{"compound": "Zn2Ge", "space_group": "Fm-3m", "method": "DFT-PBEsol", "volume per atom [A^3/atom]": 17.5}
{"compound": "AgTi2Zr", "space_group": "P4/mmm", "method": "DFT-PBEsol", "formation energy [eV/atom]": 0.01}
{"compound": "Sn2BaTl2Te4", "space_group": "C2/m", "system": "ε_[010] = -3%, uniaxial", "method": "r2SCAN+rVV10", "theoretical energy gap [eV]": 0.35}
{"compound": "SnCa2F8", "space_group": "C2/m", "system": "+1.5% shear, axes [010] and [001]", "method": "DD-RSH-CAM", "theoretical energy gap [eV]": 11.41}
{"compound": "TaTi5C3N3", "space_group": "P4mm", "method": "DFT-PBEsol", "elastic modulus C33 [GPa]": 622.2, "elastic modulus C44 [GPa]": 184.5, "isotropic Poisson ratio (VRH)": 0.215, "longitudinal sound speed in the polycrystalline material [km s⁻¹]": 9.029, "polycrystalline transverse sound velocity [km s⁻¹]": 5.442, "Θ_D (elastic) [K]": 836.8}
{"compound": "Ag2SiS3", "space_group": "C2/c", "method": "HISS", "theoretical min. direct gap [eV]": 2.702}
{"compound": "HfGeO4", "space_group": "Pmmm", "method": "DFT-PBEsol", "remark": "doubtful", "ε_∞ (isotropic average)": 5.005, "directionally averaged long-wavelength refractive index": 2.237}
{"compound": "Rh2Mg", "space_group": "Fd-3m", "method": "PBEsol+DMFT", "largest long-lived d-shell local moment in the paramagnetic state [Bohr magnetons]": 0.124, "instantaneous d-shell moment (maximum over sites) [Bohr magnetons]": 1.188, "quasiparticle mass renormalization": 1.233}
{"compound": "HfTiSe4", "space_group": "Pmn21", "system": "on the lattice of HfTiS4", "method": "optB88-vdW", "D(E) averaged from about 0.4 eV below to about 0.4 eV above E_F [states/eV per atom]": 0.308}
{"compound": "Li2NaSeCl", "space_group": "I4mm", "method": "DFT-r2SCAN", "theoretical energy gap [eV]": 3.04}
{"compound": "Ga2B2P3Sb", "space_group": "R3m", "method": "DFT-r2SCAN", "formation energy [eV/atom]": -0.16}
{"compound": "Ba3V2O8", "space_group": "R-3m", "system": "-1.5% biaxial strain in the (0001) plane, other dimensions held", "measured": "unstrained Ba3V2O8 (R-3m): band gap 3.8 eV (powder, diffuse reflectance)", "method": "DD-r2SCANH", "theoretical min. direct gap [eV]": 6.837}